First-principles data

Task: estimate the DFT-LDA result for AlBN2 in P-6m2.
Answer: volume 12 Å³ per atom

Q: What does DFT (PBEsol) give for GePt2 in P6_3/mmc (at 15 gigapascals)?
A: The volume is 14 Å³ per atom.

Q: What does DFT (PBE) give for CeLaRu4 in F-43m (at 4 gigapascals) (remark: doubtful)?
A: The density of states within about 0.2 eV of the Fermi level is 0.957 states/eV per atom.

Task: estimate the HSE06@PBE result for AlGa3S6 in R3.
Answer: computed smallest direct gap 2.249 eV

Task: estimate the DFT (PBE) result for AsCuTe2 in P-4m2.
Answer: density of states within about 0.2 eV of the Fermi level 0.294 states/eV per atom and mean Fermi velocity 4.042 10⁵ m/s

Task: estimate the rev-vdW-DF2 result for SnGe3S2Se2 in Pm (+2.4% uniaxial strain along [010]).
Answer: longest distance from Ge to its first shell of neighbours 2.636 Å and mean transverse strain -1.000 %

Q: What does DFT-LDA give for Mg2Zn4S3Te3 in P3m1?
A: The hole mass (harmonic mean over directions) is 0.294 m_e.

Q: What does WC give for Bi2CaPb in P4/mmm (uniaxial strain ε = +0.5% along [100])?
A: The density of states within about 0.2 eV of the Fermi level is 0.583 states/eV per atom and the mean Fermi velocity is 6.816 10⁵ m/s.

Q: What does DFT-LDA give for S2ScTl in P6_3/mmc (applied [0001]–[1-100] shear of +1.8%)?
A: The hole mass (harmonic mean over directions) is 0.293 m_e, the energy relative to the unstrained cell is 0.743 meV/atom and the shear stress is 0.613 GPa.

Q: What does MACE-MPA-0 (machine-learned potential) give for N3Nb2Zr in Immm?
A: The formation energy is -1.2 eV per atom.

Task: estimate the PET-OMAD-S+D3(BJ) (machine-learned potential) result for monoclinic indium monoselenide (remark: without LO-TO splitting).
Answer: highest zone-center phonon 221 cm⁻¹
Experiment gives InSe (gamma (layered), R3m) a highest zone-centre phonon of 227 cm⁻¹ (Raman).

Q: What does hybrid DFT (HSE06) give for Pb5Se6Sn in P2/m ((010) in-plane biaxial strain of +0.8%)?
A: The computed smallest direct gap is 0.502 eV.

Task: estimate the DFT (PBE) result for GeSi4 in R-3m (under uniaxial strain of +1.5% in the [1-100] direction, other dimensions fixed).
Answer: energy relative to the unstrained cell 2.493 meV/atom and uniaxial stress, positive in tension 2.545 GPa

Task: estimate the RPBE result for TaNbMo6 in P4/mmm (on the lattice of TaNbCo6).
Answer: density of states within about 0.2 eV of the Fermi level 0.816 states/eV per atom

Task: estimate the MS2 result for a two-dimensional crystal of hafnium disulfide (+1.5% equibiaxial in-plane strain).
Answer: lowest optical phonon at the zone centre (negative if imaginary) 153.1 cm⁻¹

Task: estimate the DFT-LDA result for Mg3ZnO4 in C2/m (C2/m order with 46% unlike pairs).
Answer: formation energy -2.8 eV per atom

Task: estimate the DFT (PBE) result for Pr2Mn9B2C4 in P6/mmm.
Answer: lattice constant a 5.337 Å and lattice constant c 8.122 Å

Q: What does HSE06@PBE give for MoO6W in P4mm ((001) in-plane biaxial strain of -1%)?
A: The computed band gap is 1.8 eV.

Task: estimate the optB86b-vdW result for Li2NbO6Ta in R3.
Answer: computed band gap 3.5 eV

Q: What does DFT (PBE) give for Pb3Se2Te in I4/mmm (remark: without LO-TO splitting)?
A: The highest zone-center phonon is 111 cm⁻¹.

Q: What does RPBE give for CGe3 in P3m1?
A: The density of states within about 0.2 eV of the Fermi level is 0.094 states/eV per atom.

Task: estimate the MACE-MPA-0 (machine-learned potential) result for ZrTiO4 in Cmmm (+3% uniaxial strain along [001], other dimensions held).
Answer: energy relative to the unstrained cell 12.77 meV/atom and uniaxial stress, positive in tension 11.11 GPa

Q: What does DFT (r2SCAN) give for CdS4Y2 thiospinel ((001) in-plane biaxial strain of -0.5%)?
A: The volume is 25 Å³ per atom.

Q: What does DFT (PBEsol) give for Y2Ti2O3S3 in P-4m2 (at 7.5 GPa)?
A: The magnetic moment is 0.1 μB per atom.

Q: What does DFT (PBEsol) give for rocksalt vanadium carbide in Fm-3m (remark: doubtful)?
A: The formation energy is -0.5 eV per atom.
Experiment gives it a formation enthalpy of -101 kJ/mol (298 K).

Q: What does DFT (PBEsol) give for C2Na2Pd in P-3m1 ((0001) in-plane biaxial strain of +1%)?
A: The electron effective mass is 0.21 electron masses.

Task: estimate the DFT (PBEsol) result for AgAuSn8 in C222 ((001) in-plane biaxial strain of -0.75%).
Answer: mean in-plane stress, positive in tension -0.716 GPa

Task: estimate the MACE-MPA-0 (machine-learned potential) result for GeSi in P6_3/mmc.
Answer: shear modulus (Hill average) 21.51 GPa, Young's modulus (Hill average) 59.01 GPa and energy relative to the Pmm2 structure 334.1 meV/atom

Q: What does DFT (PBE) give for As2In3P in I-4m2 (remark: doubtful)?
A: The elastic constant C44 is 32.86 GPa, the Poisson's ratio (Hill average) is 0.294, the Vickers hardness (empirical estimate) is 3.737 GPa, the longitudinal speed of sound in a polycrystal is 4.079 km/s, the transverse speed of sound in a polycrystal is 2.204 km/s and the elastic Debye temperature is 239.7 K.

Task: estimate the DFT (PBEsol) result for B2 CuY.
Answer: density 6.333 g/cm³, mean distance to the nearest neighbour 2.961 Å, lattice constant a 3.419 Å and mean distance from the Cu site to its 8 nearest neighbours 2.961 Å
In the lab, it shows a = 3.477 Å (CsCl type).

Q: What does DFT (PBEsol) give for scandium niobate in P-4m2 (remark: without LO-TO splitting)?
A: The highest zone-center phonon is 658 cm⁻¹.

Q: What does DFT (r2SCAN) give for Al3Ga2Sb5 in Imm2 ((100) biaxial strain, ε_∥ = -2.25%, ε_⊥ = 0)?
A: The mean distance to the nearest neighbour is 2.618 Å, the shortest distance from Ga to its first shell of neighbours is 2.608 Å and the longest distance from Ga to its first shell of neighbours is 2.632 Å.